First-principles data

When TlNbC2 (P63mc) is calculated with PBE (remark: without LO-TO splitting), the highest zone-center phonon is 758 cm-1.
We ran PBEsol on Al₆Cu₂Ru (I4/mmm) ((001) plane strained biaxially by +3%, remaining dimensions unchanged) and found that its density of states within about 0.2 eV of the Fermi level is 0.429 states/eV per atom and its mean in-plane stress, positive in tension is 6.309 GPa.
When NaRbSe (F-43m) is calculated with r²SCAN, the formation energy is -1.2 eV/atom.
We ran HSE06@PBE on K4ZnP2 (R-3m) (+0.5% biaxial strain in the (0001) plane) and found that its calculated smallest direct gap is 1.621 eV.
We ran HSEsol on NiAs-type CrTe (P6₃/mmc) and found that its largest spin moment on one atom is 3.936 μB. As measured, it has an ordered moment of 2.45 μB (NiAs type, for Cr).
When KYTi2O6 (P4/mmm) is calculated with HSEsol, the calculated band gap is 3.0 eV.
We ran rigid-ion Morse (force field) on Zr₂GeSiO₈ (I-4) and found that its volume is 10 Å³/atom.
We ran r2SCAN+rVV10 on SnCdSe₂ (P-6m2) (at 1.5 gigapascals) and found that its lattice constant a is 4.123 Å, its lattice constant c is 17.22 Å, its density is 5.098 g/cm³, its mean distance to the nearest neighbour is 2.647 Å, its shortest distance from Se to its first shell of neighbours is 2.522 Å and its longest distance from Se to its first shell of neighbours is 2.812 Å.
We ran PBEsol on SnSi₇C₈ (P3m1) ((0001) biaxial strain, ε = -2.4%) and found that its hole mass (harmonic mean over directions) is 0.600 m_e, its energy relative to the unstrained cell is 22.45 meV/atom and its mean in-plane stress, positive in tension is -14.26 GPa.
When FeC2N2S2 (P-1) (+1.6% biaxial strain in the (001) plane) is calculated with HSE06, the magnetic moment is 0.0 μB/atom.
We ran r²SCAN on TaTiO₄ (P-4m2) (at 16 gigapascals) and found that its density of states within about 0.2 eV of the Fermi level is 0.459 states/eV per atom, its spin polarisation near the Fermi level is 80.77 % and its largest spin moment on one atom is 0.604 μB.
We ran HSE06@PBE on orthorhombic SiSe₂ ((001) biaxial strain, ε = -0.75%) and found that its calculated smallest direct gap is 2.839 eV.
When CoNiSi4 (R-3m) (+2% biaxial strain in the (0001) plane) is calculated with SCAN, the calculated band gap is 0.0 eV.
We ran MACE-MPA-0 (machine-learned potential) on MoWN₂ (R3) (remark: without LO-TO splitting) and found that its highest zone-center phonon is 619 cm-1.
When GaAl2 (P-3m1) (+1.2% biaxial strain in the (0001) plane) is calculated with PET-OMat-S (machine-learned potential), the lowest optical phonon at the zone centre (negative if imaginary) is 69.91 cm⁻¹.
We ran PBE on Na4RuPtSb4 (C2/m) (+1.5% uniaxial strain along [010]) and found that its volume is 26 Å³/atom.
When wurtzite InSb (P6₃mc) is calculated with PET-OMat-S (machine-learned potential), the elastic constant C44 is 16.31 GPa, the Poisson's ratio (Hill average) is 0.293, the Vickers hardness (empirical estimate) is 2.907 GPa, the longitudinal speed of sound in a polycrystal is 3.494 km/s, the transverse speed of sound in a polycrystal is 1.892 km/s and the elastic Debye temperature is 189.4 K. In experiments on InSb (F-43m), the microindentation hardness is 220 kgf/mm², or 2.16 GPa, the longitudinal speed of sound is 3.7 km/s, the transverse speed of sound is 1.91 km/s (293 K) and the Debye temperature is 203 K. In experiments on InSb (sphalerite, F-43m), the Poisson's ratio is 0.27.
When Ti2CN (P4/mmm) is calculated with PBE, the volume is 10 Å³/atom.
We ran SCAN on 33R-SiC (R3m) and found that its calculated band gap is 2.4 eV. Experimentally, it has a band gap of 3.0 eV (33R).
We ran WC on body-centered cubic Ni and found that its density of states within about 0.2 eV of the Fermi level is 1.714 states/eV per atom, its mean Fermi velocity is 2.601 10⁵ m/s, its spin polarisation near the Fermi level is -64.53 % and its largest spin moment on one atom is 0.570 μB. In experiments on Ni (Fm-3m), the ordered moment is 0.6 μB (for Ni, reduced to saturation at 0 K).
When TiZr₂Sr₃O₉ (Cmmm) ([010], [100] shear strain component = +0.75%) is calculated with PBEsol (remark: doubtful: the cell may not be fully relaxed), the electron effective mass is 0.64 m_e.
When MgTiO3 (R3m) is calculated with vdW-DF-cx, the hole mass (harmonic mean over directions) is 1.496 m_e.
When TaYLa₂O₇ (Cmmm) (at 5 gigapascals) is calculated with PBEsol, the longest distance from Y to its first shell of neighbours is 2.547 Å and the change in volume is -3.348 %.
We ran revPBE on SnCaF₆ (R-3) (using the CdSnF₆ cell parameters) and found that its calculated band gap is 5.0 eV.
When VMnN₂Br₂ (P-6m2) ((0001) biaxial strain, ε = +1.5%) is calculated with rev-vdW-DF2, the volume is 18 Å³/atom.
We ran PBE on A15 PbV₃ and found that its density is 9.417 g/cm³, its mean distance to the nearest neighbour is 2.587 Å, its lattice constant a is 5.026 Å and its mean distance from the Pb site to its 12 nearest neighbours is 2.810 Å. As measured, it has a = 4.937 Å (A15).
When NiPtFeMn (Pmmm) (+3% strain applied along the [001] axis) is calculated with PBEsol, the volume is 12 Å³/atom.
When a two-dimensional crystal of Bi₂Se₂Te is calculated with PBEsol+D3(BJ), the calculated band gap is 1.2 eV.
When a two-dimensional crystal of GeBi₂Te₄ is calculated with PBE, the calculated band gap is 1.0 eV.
When WNbS₂Se₂ (P-6m2) (at 1.5 gigapascals) is calculated with GFN1-xTB (tight binding), the volume is 17 Å³/atom.
We ran PBEsol on C40 TaGe₂ ((0001) biaxial strain, ε = +0.75%) and found that its density of states within about 0.2 eV of the Fermi level is 0.377 states/eV per atom, its energy relative to the unstrained cell is 1.878 meV/atom and its mean in-plane stress, positive in tension is 2.669 GPa.
We ran PBE on As₄O₄SeTe (C2/m) and found that its density is 4.933 g/cm³, its mean distance to the nearest neighbour is 2.020 Å, its lattice constant a is 11.94 Å, its lattice constant b is 3.652 Å, its lattice constant c is 8.920 Å and its β of the conventional cell is 99.38 °.